{"formula": "hexagonal MgCu2", "sg": "P63/mmc", "measured": "MgCu2 (Fd-3m): volume 14.42 Å³/atom (diffraction)", "xc": "DFT (r2SCAN)", "atomic volume [A^3/atom]": 14}
{"formula": "trigonal Th3P2Te", "sg": "P-3m1", "xc": "DFT (r2SCAN)", "atomic volume [A^3/atom]": 27}
{"formula": "Pb2GeTeSe2", "sg": "P3m1", "xc": "r2SCAN+rVV10", "atomic volume [A^3/atom]": 28}
{"formula": "tetragonal Ti2NbPd", "sg": "P4/mmm", "xc": "r2SCAN+rVV10", "atomic volume [A^3/atom]": 16}
{"formula": "tetragonal Li3MgAl2", "sg": "I41/amd", "xc": "r2SCAN+rVV10", "atomic volume [A^3/atom]": 17}
{"formula": "cubic Mo3Ni2N", "sg": "P4132", "measured": "volume 12.17 Å³/atom (diffraction)", "xc": "DFT (r2SCAN)", "atomic volume [A^3/atom]": 12}
{"formula": "tetragonal CrGeO4", "sg": "I41md", "xc": "hybrid DFT (HSE06)", "atomic volume [A^3/atom]": 9}
{"formula": "trigonal BaRu2O6", "sg": "P-31m", "xc": "DFT (r2SCAN)", "atomic volume [A^3/atom]": 15}